Calculated properties

crystal	symmetry	case	functional	mean atomic volume [A^3/atom]	measured
CaGeAs2	I-42d	0.5 GPa	DFT (LDA)	24.0	-
Br	I4/mmm	-	rVV10	29.3	Br (Cmce): volume 32.25 Å³/atom (80 K, diffraction)